First-principles data

Q: What does B3LYP give for CsCl-type rubidium iodide (Pm-3m)?
A: The calculated smallest direct gap is 4.973 eV.
In experiments on RbI (NaCl structure, Fm-3m), the band gap is 6.3 eV.

Q: What does SevenNet-0 (machine-learned potential) give for orthorhombic Hf2 Nb1 O8 Ti1 (Pmmm) (+1.2% (100) biaxial strain)?
A: The volume is 12.3 Å³/atom.

Task: estimate the DFT (PBEsol) result for GaAl2AsSb2 (P3m1) (remark: without LO-TO splitting).
Answer: highest zone-center phonon 351 cm-1

Q: What does GFN1-xTB (tight binding) give for trigonal ordered Sn0.2Si0.8C (P3m1)?
A: The hole mass (harmonic mean over directions) is 1.086 m_e.

Task: estimate the r2SCAN meta-GGA result for diamond-cubic germanium (Fd-3m).
Answer: Vickers hardness (empirical estimate) 8.304 GPa, longitudinal speed of sound in a polycrystal 5.260 km/s, transverse speed of sound in a polycrystal 3.231 km/s and elastic Debye temperature 373.9 K
When it is measured, the Knoop hardness is 7.65 GPa, the longitudinal speed of sound is 5400 m/s, the transverse speed of sound is 3.26 km/s and the Debye temperature is 360 K (approximate value).

Task: estimate the DFT (PBEsol) result for TiGeN2O (Cm) (+3% shear strain between [001] and [010]).
Answer: calculated band gap 2.09 eV

Q: What does DFT (PBEsol) give for spinel GeFe2O4 (-1.2% (110) biaxial strain)?
A: The volume is 10.3 Å³/atom.
In the lab, unstrained GeFe2O4 (Fd-3m) shows a volume of 10.63 Å³/atom (diffraction).

Task: estimate the r2SCAN meta-GGA result for monoclinic Ge3 Ni1 Pt3 Si1 (Pm).
Answer: volume 15.3 Å³/atom

Q: What does DFT-LDA give for orthorhombic N4 V1 Zr3 (Cmmm)?
A: The density of states within about 0.2 eV of the Fermi level is 0.459 states/eV per atom, the spin polarisation near the Fermi level is 3.60 % and the largest spin moment on one atom is 0.839 μB.

Q: What does r2SCAN meta-GGA give for orthorhombic C2 Pb1 Si2 Sn1 (Imm2)?
A: The formation energy is 0.30 eV/atom.

Task: estimate the DFT-LDA result for a 2D slab of ordered Zr0.5Ti0.5SnSe4.
Answer: ionization potential 5.93 eV

Task: estimate the optB88-vdW result for trigonal C3 Ge3 Hf2 Si4 (P3m1).
Answer: density of states within about 0.4 eV of the Fermi level 0.288 states/eV per atom

Q: What does DFT (PBE) give for orthorhombic ordered In0.5Ga0.5As0.5Sb0.5 (Pmm2)?
A: The density is 5.303 g/cm³, the mean distance to the nearest neighbour is 2.627 Å, the lattice constant a is 4.360 Å, the lattice constant b is 4.392 Å, the lattice constant c is 6.234 Å and the mean distance from the As site to its 4 nearest neighbours is 2.629 Å.

Q: What does DFT (PBE) give for MnTe (P63/mmc) (-1.5% biaxial strain in the (0001) plane)?
A: The magnetic moment is 0.00 μB/atom.

Task: estimate the AM05 result for tetragonal Nb1 O6 Pb2 Sn1 (P4/mmm).
Answer: density of states within about 0.2 eV of the Fermi level 0.337 states/eV per atom

Q: What does CHGNet 0.3.0 (machine-learned potential) give for monoclinic Ba2 O5 Sb2 (P21/c)?
A: The volume is 19.3 Å³/atom.

Task: estimate the DFT (PBEsol) result for tetragonal Ba2 Ca2 Cu3 Hg1 O8 (P4/mmm).
Answer: formation energy -1.80 eV/atom

Task: estimate the DFT (PBE) result for Fe4CoPt3 (I4/mmm) (+1.2% biaxial strain in the (001) plane).
Answer: magnetic moment 1.76 μB/atom

Task: estimate the DFT (PBE) result for tetragonal Co2 Fe2 N1 (P4/mmm) (-3.6% (001) biaxial strain).
Answer: density of states within about 0.2 eV of the Fermi level 0.997 states/eV per atom, spin polarisation near the Fermi level -35.48 %, largest spin moment on one atom 2.083 μB and mean in-plane stress, positive in tension -16.57 GPa

Q: What does optB88-vdW give for 1T-titanium(IV) selenide (under 2 GPa)?
A: The volume is 21.4 Å³/atom.
Experiment gives TiSe2 (P-3m1) at ambient pressure a volume of 21.60 Å³/atom (diffraction).

Q: What does DFT (PBEsol) give for Pb3CGe2 (I-4m2)?
A: The density is 8.090 g/cm³, the mean distance to the nearest neighbour is 2.542 Å, the lattice constant a is 4.185 Å, the lattice constant c is 18.26 Å and the mean distance from the Pb site to its first shell of neighbours is 2.542 Å.

Q: What does HSE06@PBE give for trigonal ordered Sn0.25Si0.75C (P3m1) (+2% (0001) biaxial strain)?
A: The calculated smallest direct gap is 3.576 eV.

Q: What does DFT (PBEsol) give for rhombohedral Ag1 Ga1 O1 Se1 (R3m)?
A: The lattice constant a is 3.320 Å, the lattice constant c is 19.24 Å, the density is 7.396 g/cm³ and the mean distance to the nearest neighbour is 2.369 Å.

Q: What does r2SCAN+SOC give for Th2Cu (I4/mcm)?
A: The volume is 25.5 Å³/atom.
When it is measured, the volume is 26.00 Å³/atom (diffraction).

Task: estimate the DFT (PBEsol) result for tetragonal Ge1 O8 Zr3 (I-42m) (+0.8% (001) biaxial strain).
Answer: volume 11.0 Å³/atom
Experiment gives unstrained Ge1 O8 Zr3 (I-42m) a volume of 10.91 Å³/atom (diffraction).

Task: estimate the GFN1-xTB (tight binding) result for orthorhombic As2 In3 P1 (Pmm2).
Answer: volume 27.5 Å³/atom

Task: estimate the DFT (PBEsol) result for tetragonal Al2 Bi1 O6 Sc1 (I-42m) (under 8 GPa).
Answer: volume 9.7 Å³/atom

Q: What does PBE+D3 give for trigonal ordered Cd0.5Zn0.5Se (P3m1)?
A: The calculated smallest direct gap is 0.676 eV.
Experimentally, Cd0.5Zn0.5Se (alloy, F-43m) has a band gap of 2.1 eV (experimental value quoted from Adachi's 2009 compilation).

Q: What does HSE06@PBE give for tetragonal ordered Cs0.5Li0.5TaO3 (P4/mmm)?
A: The calculated smallest direct gap is 3.780 eV.

Q: What does DFT-LDA give for trigonal ordered MoS0.25Se1.75 (P3m1) (-0.5% (0001) biaxial strain)?
A: The electron effective mass is 0.57 m_e.

Task: estimate the SevenNet-0 (machine-learned potential) result for monoclinic ordered In0.25Sc0.375Al0.375N (Cm) (remark: without LO-TO splitting).
Answer: highest zone-center phonon 714 cm-1

Task: estimate the DFT (PBEsol) result for orthorhombic ordered PdIn0.5Al1.5 (Fmm2) (+1% (100) biaxial strain) (remark: doubtful).
Answer: energy relative to the unstrained cell 1.458 meV/atom